HSE06@PBE gives SnGeSi14 (No. 111) (+0.8% biaxial strain in the (001) plane) a theoretical band gap of 0.83 eV.

PBE+D3(BJ) gives In2Ga2Sb3P (No. 160) a theoretical band gap of 0.00 eV.

r2SCAN+rVV10 gives alpha′-NaV2O5 (started as Pmn21) a theoretical band gap of 0.53 eV. In the lab, it shows an optical gap of 0.9 eV (single crystal, 300 K, ellipsometry).

LDA (VWN) gives B2 NbRu a theoretical band gap of 0.00 eV.

GFN1-xTB (tight binding) predicts that W3MoSe8 (No. 187) has a theoretical band gap of 1.10 eV.

HSE06@PBE predicts that InB5N3P3 (Amm2) has a theoretical band gap of 0.97 eV.

DFT (LDA) gives VSn3S6Se2 (No. 10) (+0.8% biaxial strain in the (001) plane) a theoretical band gap of 0.00 eV.

DFT-PBE predicts that orthorhombic-I HfO2 (Pbca) (on the lattice of TiO2) has a theoretical band gap of 3.87 eV. When unstrained HfO2 (phase not stated) is measured, the band gap is 6.0 eV.

DFT-PBEsol predicts that Y2TaNbO8 (P-4m2) (-1.5% biaxial strain in the (100) plane) has a theoretical band gap of 1.97 eV.

HSE06@PBE gives Mo2S3Te (No. 156) a theoretical band gap of 0.84 eV.

DFT (r2SCAN) predicts that C (Fd-3m) has a theoretical band gap of 4.28 eV. Experimentally, C (Fd-3m) has a band gap of 5.5 eV (diamond, 298 K).

MS2 gives Na2TiWO6 (R3) (at 6 GPa) a theoretical band gap of 3.97 eV.

DFT (LDA) predicts that IrWO5 (No. 107) has a theoretical band gap of 0.00 eV.

HSE06@PBE gives wurtzite cadmium selenide (No. 186) (+3% uniaxial strain along [11-20]) a theoretical band gap of 1.46 eV. In experiments on unstrained CdSe (P63mc), the band gap is 1.7 eV (300 K).

WC gives a sheet of Hf2VSe6 (+1.2% biaxial strain in its plane) a theoretical band gap of 0.00 eV.

rev-vdW-DF2 predicts that YScGa4N6 (No. 8) has a theoretical band gap of 2.52 eV.